Simulation summary

1. Mn5Ni3As4 (Pm): r²SCAN bulk modulus K 103 GPa
2. LaAs2 (P21/c): r²SCAN+rVV10 magnetic moment per atom 0.00 μB/atom
3. Ni3Fe3Se5S3 (Cm): r²SCAN ρ_calc 5.45 g/cm^3, formation energy with respect to competing phases 8 meV per atom, N(E_F) 0.32 per eV per atom
4. Sr2Bi3 (Pnna): r²SCAN ρ_calc 7.44 g/cm^3, formation energy with respect to competing phases -10 meV per atom, cohesive energy 2.93 eV atom⁻¹, N(E_F) 0.26 per eV per atom
5. Fe2WO6 (Pbcn): r²SCAN+U mean atomic volume 10.6 A^3/atom [observed: volume 10.59 Å³/atom (diffraction)]
6. LaIrSi (P6_3/mmc): GGA-PBE magnetic moment per atom 0.00 μB/atom
7. CoMoCl6 (C2): r²SCAN+U (remark: the magnetic order is undecided) maximum local moment m_max 2.65 μ_B, FM stabilisation energy against the most favourable competing order -10 meV per magnetic atom
8. HgGaCl4 (C2/m): HSE06 calculated minimum vertical gap between the valence and conduction bands 4.09 eV